DFT results

formula, space group, system, method, remark, result, measured
ordered Ta0.25Nb0.75, "Fm-3m, No. 225", -, revPBE, -, V/N 18.3 Å³/atom, -
wurtzite MgO, P63mc, -, MACE-MPA-0 (machine-learned potential), -, VRH shear modulus G 49.90 GPa; Young's modulus (Voigt–Reuss–Hill average) 131.5 GPa; elastic stiffness constant C11 204.2 GPa; elastic stiffness constant C12 101.5 GPa; elastic stiffness constant C13 88.66 GPa; elastic stiffness constant C33 141.2 GPa, "MgO (Fm-3m): shear modulus 131 GPa, Young's modulus 310 GPa (at room temperature, on a single crystal)"
magnetite (ferrosoferric oxide), -, "+2.4% uniaxial deformation along [111], cell otherwise fixed", PBE, not the ground state, N(E) within ~0.4 eV of E_F 0.912 states/eV per atom; spin polarization near E_F -37.52 %; largest single-site spin moment (m_max) 3.931 Bohr magnetons; σ_uniaxial (tensile > 0) 5.271 GPa, "unstrained Fe3O4 (Fd-3m): ordered moment 3.6 μB (single crystal, for Fe, 298 K, B (octahedral) site, possibly 1.2% Ti, room temperature uncertain)"
NaCl-type tin monotelluride, -, at a pressure of 0.5 GPa, PBE0, "doubtful: the run may have ended in a false, metastable or unconverged electronic or spin state", calculated energy band gap 0.56 eV, "SnTe (rock-salt, Fm-3m) at ambient pressure: band gap 0.3 eV (0 K, direct)"